Compound, Space group, System, Functional, Remark, Result, experimental value
monoclinic C₂Ge₃, #8, "B substitutional on C (BC) (site 3 of 4), 25% B-doped", PBE+D3(BJ), -, density of states within about 0.4 eV of the Fermi energy 0.124 states/eV per atom, -
trigonal Bi₃Se₂Te, #164, "P substitutional on Se (PSe) (site 2 of 2), 25% P-doped", PBE+D3(BJ), -, length of lattice vector a 4.181 Å; length of lattice vector c 23.31 Å; average nearest-neighbor distance at the 3-coordinate dopant site 2.760 Å; ΔV/V (per-atom volumes) -3.333 %, -
TaSnSeS3, -, sheet, GGA-PBEsol, -, workfunction 5.37 eV, -
trigonal GaN₃Sc₂, #164, "In substitutional on Sc (InSc), substitution level 1/8", GGA-PBE, -, substitutional energy 4.72 eV, -
monoclinic Si₅Sn₃, #6, -, GFN1-xTB (tight binding), -, volume 25.5 Å³ per atom, -
monoclinic InO₃Sc, #12, -, TPSS, doubtful: it includes the strain energy of another functional's geometry, formation energy per atom -2.55 eV per atom, -
orthorhombic MoTe₄W, #31, "sheet, 1L", PBE+D3(BJ), -, workfunction 4.39 eV, -
triclinic Al₅AsP₃Sb, #1, -, r²SCAN, doubtful: it includes the strain energy of another functional's geometry, excess enthalpy over a mechanical mixture of I4̄ Al₅P₄As and I4̄ Al₅Sb₄As 25.50 meV per atom, -
AlFe, -, "(110) film, ~8 Å thick, outermost Al replaced by Ti", r²SCAN, doubtful, theoretical energy gap 0.00 eV, -
wurtzite AlP, #186, "(112̄0) face, 13.5 Å thick layer", PBEsol+D3(BJ), -, ionization energy 5.55 eV, -
FeNi, -, "(001) film, thickness ≈ 9 Å, indexed as {10-10} in the underlying hexagonal cell", GGA-PBEsol, -, net magnetization 1.69 μ_B/atom, -
orthorhombic BiCl₂CuS, #63, "(1 0 0) face, 4.0 Å thick layer", PBEsol+D3, -, ionization energy 6.17 eV, -
monoclinic O₄SiTi, #4, "(0 0 1) face, 4.8 Å thick layer", AM05, doubtful: it includes the strain energy of another functional's geometry, surface energy γ 1.21 J/m^2, -
hcp Ni, #194, "(112̄0) face, 3.7 Å thick layer", GGA-PBE, -, surface energy γ 2.17 J/m^2, Ni (Fm-3m): mean surface energy = 2.28 J/m²
trigonal Hf₂SeTe₃, #156, "Cl substitutional on Se (ClSe), substitution level 1/4", LDA, -, density of states within about 0.4 eV of the Fermi energy 0.481 states/eV per atom, -
Ag3In2BiO6, C2/m, "(010) surface, 10.2 Å film", GGA-PBEsol, -, theoretical energy gap 1.58 eV, -
monoclinic MoO₆W, #6, "sheet, N = 2 layers", HSE06@PBE, -, theoretical smallest valence-to-conduction band gap at the same k-point 3.308 eV, -
trigonal NbSeTe, #164, "sheet, 1L", PBE+rVV10L, doubtful: it includes the strain energy of another functional's geometry, formation energy per atom -0.56 eV per atom, -
perovskite F₃KNi, #221, -, optB86b-vdW+U, -, largest on-site spin moment 1.868 Bohr magnetons, "ordered moment = 1.9 μB (perovskite, for Ni, neutron diffraction)"
HfTiN, Cmmm, "(100) surface, 3.5 Å film", GGA-PBE, -, surface energy γ 2.22 J/m^2, -
tetragonal BeO₂Zn, #122, "neutral O vacancy (VO), 32-site supercell", GGA-PBE, -, maximum host-atom displacement Δr_max 0.329 Å, -
zinc-blende FeN, #216, "(1 1 0) face, 16.2 Å thick layer", GGA-PBEsol, doubtful, workfunction 5.09 eV, -
NiClI, R3m, "sheet, 1 layer", rev-vdW-DF2, -, largest on-site spin moment 1.303 Bohr magnetons, -
gamma-GaSe, -, "sheet, 1L", rev-vdW-DF2, -, ionization energy 6.03 eV, GaSe (phase not stated): ionisation energy = 5.4 eV
3R graphite (C), -, "sheet, N = 4 layers", r²SCAN, doubtful, workfunction 4.35 eV, "C (graphene, P63/mmc): work function = 4.39 eV (monolayer, threshold X-PEEM)"
hexagonal AgCu₂Sn, #187, -, LDA, -, density of states within about 0.4 eV of the Fermi energy 0.416 states/eV per atom, -
orthorhombic AlGaO₄Zn, #74, -, PBE+U, -, volume 10.3 Å³ per atom, -
rhombohedral Bi₂Se₃, #166, "sheet, 1L", PBE+D3(BJ), -, average nearest-neighbour interatomic distance 2.899 Å; z_max − z_min of the atomic positions 7.046 Å; length of lattice vector a 4.117 Å, -
orthorhombic O₂Si, #33, -, GGA-PBEsol, -, theoretical smallest valence-to-conduction band gap at the same k-point 5.614 eV, "O2Si (P42/mnm): optical gap = 8.75 eV (single crystal, 290 K, optical absorption threshold)"
LaSe, -, "(001) film, ~9 Å thick, outermost La replaced by Mn", GGA-PBE, -, workfunction 4.42 eV, -
hexagonal BaPt₅, #191, -, AM05, "doubtful: the average over energy may be far from the value at the Fermi level itself, and can even change the other way", density of states within about 0.4 eV of the Fermi energy 0.749 states/eV per atom, -
monoclinic As₂MgO₆, #12, -, LDA, -, electron effective mass m* 0.42 m0, -